Computed values

formula	space group	case	theory	remark	volume [Å³/atom]	expt.
orthorhombic Fe₅Al₂Si	#69	-	PET-OMat-S (machine-learned potential)	-	11	-
Fe2Mn3Pd4	C2/m	-	DFT (PBEsol)	not the ground state	14	-
cubic ZrAu₇	#225	-	DFT-LDA	-	17	-
anatase-type ZrO2	I41/amd	-	r2SCAN+rVV10	-	14	ZrO2 (P21/c): volume = 11.73 Å³/atom (298 K, diffraction)
LaCoNb2O7Br	P4/mmm	-	PET-OMat-S (machine-learned potential)	-	15	-
monoclinic VSn₂Se₆	#12	+2% uniaxial deformation along [010]	r2SCAN+D3(BJ)	-	24	-
trigonal VWZn	#156	(112̄0) plane strained biaxially by +2%	r2SCAN meta-GGA	-	15	-
triclinic Rb₂Sb₂TeSe₃	#1	-	HSE06 hybrid DFT	-	40	-